Calculated properties

LaCe<sub>2</sub>GeN<sub>5</sub> in I4/mcm / DFT (r2SCAN) / formation energy: -1.31 eV per atom
HfPd<sub>6</sub>Sb in P4/mmm / DFT (r2SCAN) / mean Bader basin volume (Hf): 12.4 Å³ / mean Bader basin volume (Pd): 16.4 Å³ / mean Bader basin volume (Sb): 17.6 Å³
Na<sub>2</sub>SrLaF<sub>8</sub> in I-4m2 / DFT (r2SCAN) / magnetisation: 0.064 T / spin polarisation at Fermi level: -100 %
Na<sub>4</sub>InSbO<sub>6</sub> in C2 / r2SCAN shifted to the HSE06 gap / onset of direct absorption at 1 per μm: 4.57 eV / computed onset above band gap: 0.46 eV / onset of direct absorption at 10 per μm: 5.00 eV / direct absorption at 589 nm: 0.00 per μm / efficiency of an ideal solar cell 0.5 μm thick by direct absorption: 0.0 %
KH<sub>2</sub>PO<sub>2</sub> in C2/c / DFT (r2SCAN) / quadrupole coupling size (H): 0.111 MHz / highest NQR line (H): 0.085 MHz / field gradient Vzz (P): -1.43 ×10²¹ V/m² / field gradient's asymmetry (P): 0.11 / field gradient Vzz (O): 7.26 ×10²¹ V/m² / field gradient's asymmetry (O): 0.20
Ni2AlGe3 in C2221 / DFT (r2SCAN) (remark: metallic, and in good metals electrons carry most of the heat) / bulk over shear modulus: 1.61 / longitudinal sound speed: 5.90 km/s / transverse sound speed: 3.44 km/s / mean sound speed: 3.81 km/s / Debye temperature: 468 K / minimum lattice thermal conductivity: 1.2 W/(m K)
ScZr<sub>2</sub>Ni<sub>2</sub> in C2/m / DFT (r2SCAN) / unscreened plasma energy of free electrons: 2.55 eV / least unscreened plasma energy over polarisations: 1.94 eV / lowest plasmon: 14.54 eV / plasmonic quality −ε1/ε2 at 633 nm: 0.03 / sunlight absorbed by an opaque piece: 42 % / daylight through a 10 nm film: 23 %
PdAuZn<sub>6</sub> in C2/m / DFT (r2SCAN) (remark: metallic, and in good metals electrons carry most of the heat) / bulk over shear modulus: 3.35 / longitudinal sound speed: 3.98 km/s / transverse sound speed: 1.84 km/s / mean sound speed: 2.07 km/s / Debye temperature: 252 K / minimum lattice thermal conductivity: 0.71 W/(m K)
Zn3GaAl in C2/m / DFT (r2SCAN) / volume: 16.5 Å³ per atom
Y3NiCu3 in C2/m / DFT (r2SCAN) / absorption of a small sphere in water (400 to 700 nm): 23 μm²/μm³ / absorption of a small sphere in water (700 to 1350 nm): 5.3 μm²/μm³
Cs<sub>2</sub>P<sub>3</sub> in Fddd / r2SCAN+rVV10 / volume: 35.1 Å³ per atom [expt.: Cs2P3 (Fmmm): volume = 35.29 Å³/atom (diffraction)]
LaMg<sub>2</sub>Pd<sub>2</sub> in I4/mmm / DFT (r2SCAN) / unscreened plasma energy of free electrons: 4.82 eV / least unscreened plasma energy over polarisations: 4.75 eV / lowest plasmon: 9.80 eV / plasmonic quality −ε1/ε2 at 633 nm: 0.93 / sunlight absorbed by an opaque piece: 32 % / daylight through a 10 nm film: 44 %
NaMg<sub>2</sub>TiF<sub>8</sub> in Cmmm / r2SCAN+U / energy above hull: 34 meV/atom / density: 3.16 g/cm³
ScRu<sub>4</sub>ZnGa<sub>2</sub> in P4/mmm / DFT (r2SCAN) / width of hyperbolic range: 0.00 eV / mean interband ε2 from 800 to 2500 nm: 34
SrTcO<sub>4</sub>I in C2/m / r2SCAN+rVV10 / electron density of states mass: 3.8 m_e / effective density of conduction states at 300 K: 1.9e+20 per cm³ / distance to the next conduction band: 0.10 eV / hole mass: 2.6 m_e / hole density of states mass: 9.7 m_e / effective density of valence states at 300 K: 7.6e+20 per cm³
Y3HfRh4 in P4/mmm / DFT (r2SCAN) / electrons per atom (filled shells, Y 4d): 2.0 / band centre from the Fermi level (filled shells, Y 4d): -2.62 eV / electrons per atom (filled shells, Hf 5d): 2.8 / band centre from the Fermi level (filled shells, Hf 5d): -3.21 eV / electrons per atom (filled shells, Rh 4d): 8.4 / band centre from the Fermi level (filled shells, Rh 4d): -2.72 eV